With r²SCAN, we obtain for SrBi2ZrO6 (strontium bismuth zirconium oxide) (R3, No. 146) an Eg (r2SCAN, no SOC) of 3.54 eV. Calculations on silicon arsenide (SiAs) (Cmc2_1, No. 36) with HSE06 yield a calculated smallest direct gap of 1.96 eV and a calculated electronic band gap Eg with SOC included of 1.85 eV. Experiment gives SiAs (C2/m) a band gap of 1.45 eV (powder, diffuse reflectance). With r²SCAN, we obtain for MgNi6Si6 (magnesium nickel silicide) (P6/mmm, No. 191) an imaginary dielectric function ε2 (interband only) at 3 eV of 12 and an imaginary dielectric function ε2 (interband only) at 5 eV of 15. Calculations on Sc6SnSe5 (C2/m) with r²SCAN yield a volume per atom of 21 Å^3/atom. Calculations on Rb3AlS3 (C2/m) with r2SCAN+rVV10 yield a hole eff. mass (3° from bc-plane normal) of 5.8 m0, an effective hole mass parallel to b of 6.0 m0 and a hole effective mass at 3° from the c axis of 10 m0. With r²SCAN, we obtain for SrCo2Si (strontium cobalt silicide) (P6_3/mmc, No. 194) a ΔHf of -0.3 eV atom⁻¹. Calculations on CoMoO3(SeO3)·H2O (P-1, No. 2) with r2SCAN+U yield an electron effective mass m* of 16.00 m0. With r²SCAN, we obtain for La4TiO4Se4 (C2/m, No. 12) an elastic constant C11 of 103 GPa, an elastic constant C12 of 44.2 GPa, an elastic constant C13 of 45.7 GPa, an elastic constant C22 of 153 GPa, an elastic constant C23 of 36.3 GPa and an elastic constant C33 of 129 GPa. Calculations on Y4ZrIr5 intermetallic (P4/mmm, No. 123) with r²SCAN yield a bandwidth of hyperbolic dispersion of 0.00 eV and a mean imaginary dielectric constant ε₂ due to interband transitions at wavelengths of 800 to 2500 nm of 45. With r²SCAN, we obtain for FeNiRh intermetallic (Imm2, No. 44) an unscreened free-carrier plasma energy ħω_p of 5.28 eV, a smallest principal value of unscreened ħω_p of 5.18 eV, a plasmonic FOM (−Re ε/Im ε) at 633 nm of 0.21, a solar absorptivity of the opaque material of 36 %, a visible light transmittance of a 10 nm film of 16 % and a bandwidth of hyperbolic dispersion of 0.00 eV. Calculations on V2MnCo3Ga2 intermetallic (Pn-3m, No. 224) with r²SCAN yield an average QTAIM charge of V of 0.97 e, an average QTAIM charge of Mn of -0.14 e, an average QTAIM charge of Co of -0.55 e and an average QTAIM charge of Ga of -0.07 e. Calculations on NaMo3O4(PO4)3 (P-1, No. 2) with r2SCAN+U yield an effective mass of electrons at an angle of 6° to the crystallographic a axis of 3.3 m0 and an electron effective mass at 10° from the normal to the ac plane of 19 m0. Calculations on LaCr6S8 (lanthanum chromium sulfide) (R-3, No. 148) with r²SCAN yield a La 5d partial density of states at the Fermi level per eV per La atom of 0.058, a La 4f partial density of states at the Fermi level per eV per La atom of 0.024, a Cr 3d partial density of states at the Fermi level per eV per Cr atom of 0.33 and a S 3p partial density of states at the Fermi level per eV per S atom of 0.071. With r2SCAN shifted to the HSE06 gap, we obtain for CuZnF4 (copper zinc fluoride) (Cmmm, No. 65) an absorption threshold for vertical transitions at α = 1 μm⁻¹ of 4.10 eV, a calculated onset energy in excess of the band gap Eg of 0.12 eV, an absorption threshold for vertical transitions at α = 10 μm⁻¹ of 5.44 eV, a direct absorption coefficient at 589 nm of 0.00 per μm and an ideal solar cell efficiency for a 0.5 μm thick absorber with direct absorption only of 0.0 %. Calculations on Sc4AuGaC2 (scandium gold gallium carbide) (P-6m2, No. 187) with r²SCAN yield an ωp of 3.01 eV, a Fermi velocity vF (rms) of 3.24 ×10⁵ m/s, an interconnect figure of merit ρλ of 22.9 ×10⁻¹⁶ Ω m², a lowest Drude plasma frequency of 0.99 eV, a max. plasma freq. of 3.62 eV and a resistivity–mean free path product along the best axis of 16.7 ×10⁻¹⁶ Ω m². Calculations on Li3VO4 (Pnma) with r²SCAN yield an n-type DOS effective mass of 25 m0, an effective density of states for electrons at T = 300 K of 3.1e+21 cm⁻³, an energy difference between the first and second conduction bands of 0.00 eV, a hole effective mass mh* of 6.1 m0, a hole DOS mass mdh of 14 m0 and an effective density of states at the valence band edge at 300 K of 1.4e+21 cm⁻³. With r²SCAN, we obtain for tin-119 Mössbauer spectra of MnCo4Sn6 intermetallic (Cm, No. 8) a ⟨δ⟩ relative to CaSnO3 or SnO2 of 1.92 mm/s. Calculations on C12H8CdN8S2 (P-1) with r2SCAN+rVV10 yield a conduction-band mass along the layers of 4.4 m0, an n-type DOS effective mass of 5.8 m0, an effective density of states for electrons at T = 300 K of 3.5e+20 cm⁻³, an energy difference between the first and second conduction bands of 0.37 eV, a hole effective mass mh* of 2.2 m0 and an in-plane mh* of 1.7 m0. With r²SCAN, we obtain for Ti2PdPtCu2Ga2 (P-4m2, No. 115) a number of electrons in occupied 3d states per Cu atom of 9.7, an occupied Cu 3d band center relative to the Fermi level of -3.35 eV, a number of electrons in occupied 4s states per Ga atom of 1.2, an occupied Ga 4s band center relative to the Fermi level of -7.46 eV, a number of electrons in occupied 4p states per Ga atom of 2.8 and an occupied Ga 4p band center relative to the Fermi level of -3.60 eV. With r²SCAN, we obtain for K2HgZnF6 (Fm-3m) a nearest-neighbour Zn–F distance of 2.01 angstrom, a nearest-neighbour Hg–F distance of 2.27 angstrom and a nearest-neighbour K–F distance of 3.02 angstrom. Calculations on CaScCu2Ga2 intermetallic (P-3m1, No. 164) with r²SCAN yield a N(EF) of 0.38 per eV per atom. With r2SCAN+rVV10, we obtain for Bi3MnSe6 (bismuth manganese selenide) (P2_1/m, No. 11) a μ_0M_s of 0.17 T and a spin polarization at EF of 100 %. Calculations on Cu8Sn intermetallic (I4/mmm, No. 139) with r²SCAN yield a product of resistivity and electron mean free path along the least favourable axis of 9.28 ×10⁻¹⁶ Ω m². Calculations on Rb4OICl (Cmcm, No. 63) with r2SCAN+rVV10 yield a calculated band gap Eg of 1.0 eV.